Q: What does r²SCAN give for ScIr3B in P-6m2?
A: The compression modulus is 256 GPa.

Experiment gives LaAlO3 (R-3c) a thermal conductivity of 11.5 W/(m K) (295 K, dc heated bar).
Task: estimate the Slack's formula on r2SCAN's elastic constants result for rhombohedral perovskite lanthanum aluminum oxide.
Answer: lattice thermal conductivity at room temperature from the Slack model 18.8 W m⁻¹ K⁻¹